Simulation summary

With HSE06, we obtain for GaAlPN (space group Pmm2) (remark: doubtful) a calculated smallest direct gap of 0.544 eV. With optPBE-vdW, we obtain for monoclinic Cs2SrPb2Se4 (space group C2/m, #12) ((001)-plane biaxial strain: -0.5%) a calculated smallest direct gap of 1.181 eV. Calculations on monoclinic Ga2O3 ((001)-plane biaxial strain: -3%) with r2SCAN yield an energy relative to the unstrained cell of 20.55 meV/atom and a mean in-plane stress, positive in tension of -9.666 GPa. With r2SCAN, we obtain for cubic Sc2AgGa (space group Fm-3m, #225) (remark: without LO-TO splitting) a highest zone-center phonon of 215 cm⁻¹. With PET-OMat-S (machine-learned potential), we obtain for orthorhombic InAlB2N4 (space group Pmm2, #25) a formation energy of -0.47 eV per atom. With PET-MAD-S 1.6 (machine-learned potential), we obtain for body-centered cubic V a volume of 13.5 Å³ per atom. In experiments on V (Im-3m), the volume is 13.86 Å³/atom (diffraction). With r2SCAN, we obtain for orthorhombic Be2CdZnTe2Se2 (space group Pmm2, #25) an electron effective mass of 0.22 electron masses. With Stillinger-Weber (force field), we obtain for rhombohedral Cd2Zn3Se3Te2 (space group R3m, #160) ((11-20)-plane biaxial strain: +1%) (remark: without LO-TO splitting) a highest zone-center phonon of 309 cm⁻¹.